Simulation summary

With HSE, we obtain for Na2C2O4 [Immm] a volume of 12.3 Å³/atom. As measured, Na2C2O4 (P21/c) has a volume of 11.71 Å³/atom (140 K, diffraction). With r2SCAN+rVV10, we obtain for K2HgSnSe4 [I-42m] a volume of 28.0 Å³/atom. As measured, it has a volume of 28.27 Å³/atom (diffraction).